Simulation summary

compound & symmetry & system & theory & result & measured \\
\hline
rhombohedral BaIr$_{2}$Ru & R3m & - & DFT-PBEsol & density of states within about 0.2 eV of the Fermi energy 1.203 states/eV per atom; average Fermi velocity 2.697 10⁵ m/s; VRH shear modulus G 44.78 GPa; aggregate Young's modulus Y (VRH) 118.7 GPa; elastic stiffness constant C$_{11}$ 331.1 GPa; elastic stiffness constant C$_{12}$ 151.5 GPa & - \\
D019 Fe$_{3}$Ga & - & uniaxial strain ε = +1.6% along [0001] & HISS & density of states within about 0.2 eV of the Fermi energy 0.401 states/eV per atom; electron spin polarization in an energy window around E$_{F}$ -31.38 %; largest local magnetic moment (spin contribution) 3.145 μ_B & unstrained Fe3Ga (Fm-3m): ordered moment 1.7 μB (for Fe) \\
orthorhombic AgAlSrZn$_{2}$ & Imm2 & - & DFT-HSE06 & density of states within about 0.2 eV of the Fermi energy 0.431 states/eV per atom & - \\
hexagonal AlC$_{2}$SnTi$_{4}$ & P-6m2 & - & DFT (LDA) & density of states within about 0.2 eV of the Fermi energy 0.347 states/eV per atom & - \\
rhombohedral B$_{3}$V & R-3m & - & DFT-HSE06 & density of states within about 0.2 eV of the Fermi energy 0.236 states/eV per atom & - \\
CoNiZnSn & I-4m2 & on the lattice of CoNiZnGe & DFT (LDA) & density of states within about 0.2 eV of the Fermi energy 0.554 states/eV per atom; average Fermi velocity 4.557 10⁵ m/s; largest local magnetic moment (spin contribution) 0.000 μ_B & - \\
tetragonal AsCuFSr & P4/nmm & - & WC & density of states within about 0.2 eV of the Fermi energy 0.382 states/eV per atom & - \\
tetragonal Al$_{3}$GeLa & I4mm & - & DFT (LDA) & density of states within about 0.2 eV of the Fermi energy 0.337 states/eV per atom & - \\